Compound  Symmetry  System  observed  Method  Remark  Total magnetic moment per atom [μ_B/atom]
NbFeSr2O6  No. 87  -  -  DFT-PBEsol  not the ground state  0.49
MnSrGe  No. 129  -  -  DFT (LDA)  -  0.66
Mn3Co4Pd  P-4m2  -  -  DFT-PBEsol  doubtful  0.27
TiCaF5  No. 71  -  -  DFT-HSE06  not the ground state  0.00
Al2RuRh4Cr  No. 123  -  -  DFT-PBEsol  -  0.29
AgGdMg2  No. 139  at 1.5 GPa  -  PBEsol+U+SOC  -  0.00
ZnFe5  No. 65  -  -  DFT-r2SCAN  -  2.10
PtCo4Ir2GeSi4  No. 107  -  -  MS1  -  0.28
CoFeSc4  No. 123  -  -  PBEsol+SOC  -  0.10
AuPd4Fe  No. 47  spins up-down-up-down  -  DFT-HSE06  -  0.00
NiPtFeMn  No. 44  -  -  MS-PBEl  -  0.00
RbCrSe2  R-3m  spins 90° spiral  -  DFT (LDA)  -  0.00
Ni2Cr  No. 69  -  -  DFT-PBEsol  -  0.00
RuAg  No. 123  -  -  vdW-DF2  -  0.00
cubic FeBaO3  No. 221  -  saturation moment per atom 0.7 μB (cubic perovskite, powder, in a saturating field, magnetisation)  TM  -  0.70
Ni14CoMn  No. 38  -3.6% uniaxial strain along [010]  -  DFT-PBEsol  -  0.81
Ni7PtCoFe3  No. 25  -  -  DFT-PBEsol  -  1.25
Mg6FeS6O2  I4/mmm  -  -  rVV10  -  0.13
CuCl2  -  sheet, -1.2% uniaxial strain in its plane, at right angles to a shortest lattice vector  -  HSE03  -  0.33
IrCs2F6  No. 225  -  -  AM05  -  0.11
CdGdAsO  No. 129  -2.4% biaxial strain in the (001) plane, other dimensions held  -  DFT-r2SCAN  -  1.75
Cr2Nb2HfN5  No. 44  -  -  DFT-r2SCAN  -  0.42
Mo3Ni2O8  No. 186  -2% biaxial strain in the (0001) plane  -  DFT-PBEsol  doubtful: this method may have relaxed the cell to another structure than the given one  0.31
Mn3Si  No. 194  -  -  DFT (LDA)  not the ground state  0.25
WFe3Ni4  I4/mmm  -  -  DFT-r2SCAN  -  1.16
Ir4CoEr  No. 65  at 10 GPa  -  DFT-PBEsol  -  0.44
NiCoPd3Al  P-6m2  -  -  DFT-r2SCAN  -  0.47
WCuO3F2  No. 11  at 4 GPa  -  DFT-r2SCAN  -  0.14
GaPt2Pu2  No. 127  -  -  DFT (LDA)  not the ground state  2.00
Fe7Pb  I4/mmm  -  -  MS0  -  2.23
CrNb2Ti2N5  No. 166  R-3m order with 43% unlike pairs  -  HISS  -  0.24
CrCoF6  No. 148  -  -  HSE03  -  0.12